Crystal & Space group & System & Functional & Average volume per atom [A^3/atom] & measured \\
\hline
tetragonal PbTiO3 & I4/mcm & at 16 GPa & GGA-PBE & 11.6 & PbTiO3 (P4mm) at ambient pressure: volume 12.62 Å³/atom (298 K, diffraction) \\
rhombohedral Ag2Mg2CO & R3m & +1.6% biaxial strain in the (0001) plane & GGA-PBEsol & 15.1 & - \\
monoclinic MgTiS3 & Cm & - & GGA-PBEsol & 19.3 & - \\
tetragonal PbSiS4 & I-4 & at 6 GPa & PET-OMAD-S (machine-learned potential) & 20.6 & - \\